Simulation summary

Q: What does GGA-PBEsol give for RaSrNiWO$_6$ (space group F$\bar{4}$3m, #216) (remark: not the ground state)?
A: The largest spin moment on one atom is 1.603 μB.

Task: estimate the r2SCAN meta-GGA result for TlGeVCl$_6$ (space group P312, #149).
Answer: largest spin moment on one atom 1.872 μB

Task: estimate the HSE12s result for FeTeO$_3$F (space group P2$_1$/c, #14) (remark: not the ground state).
Answer: largest spin moment on one atom 4.285 μB

Task: estimate the r2SCAN meta-GGA result for Ni$_2$SiO$_4$ spinel.
Answer: largest spin moment on one atom 1.683 μB
As measured, Ni2SiO4 (Pnma) has an ordered moment of 2.08 μB (for Ni, 2 K, neutron powder diffraction).

Task: estimate the r2SCAN+rVV10 result for the (11$\bar{2}$0) facet of CoRhF$_6$ (space group R$\bar{3}$, #148) (film 9.9 angstroms in thickness).
Answer: largest spin moment on one atom 2.996 μB

Q: What does HSE06 hybrid DFT give for Hf4CrN3 (space group P63/mmc)?
A: The largest spin moment on one atom is 3.441 μB.

Task: estimate the GGA-PBEsol result for Rb$_6$Ag$_6$SbSe$_{17}$ (space group C2, #5).
Answer: largest spin moment on one atom 0.259 μB

Task: estimate the r2SCAN+D3(BJ) result for O₆RuScSr₂ (space group R3̄) (remark: not the ground state).
Answer: largest spin moment on one atom 1.765 μB
Experiment gives O6RuScSr2 (P21/c) an ordered moment of 1.97 μB (for Ru, 3 K, neutron powder diffraction).

Q: What does GGA-PBEsol give for a neutral Ga-site vacancy (site 5 of 5) in Ga$_5$AlNP$_5$ (space group Pm, #6) (24 atoms/cell)?
A: The largest spin moment on one atom is 0.193 μB.

Q: What does TASK give for Rb2NaMnH6 (space group P-3m1)?
A: The largest spin moment on one atom is 3.755 μB.

Task: estimate the r2SCAN meta-GGA result for a neutral native Bi interstitial in BaOsBiO$_6$ (space group P312, #149) (27 atoms/cell) (remark: doubtful).
Answer: largest spin moment on one atom 1.202 μB

Task: estimate the HSE06 hybrid DFT result for MoW5Fe2S8 (space group P1) (remark: doubtful: the cells may be in different spin or electronic states, so their differences needn't come from the stated change).
Answer: largest spin moment on one atom 3.559 μB

Q: What does vdW-DF-C09 give for a sheet of Mg2MnCl6 (space group C2/m) (1 layer)?
A: The largest spin moment on one atom is 4.594 μB.

Q: What does r2SCAN meta-GGA give for an ultrathin sheet of FePd$_2$O$_6$?
A: The largest spin moment on one atom is 3.445 μB.

Task: estimate the GGA-PBEsol result for Na2PdCrF7 (space group Imma).
Answer: largest spin moment on one atom 2.665 μB

Task: estimate the HSEsol result for Cr$_2$FeGaN (space group P4/mmm, #123).
Answer: largest spin moment on one atom 2.740 μB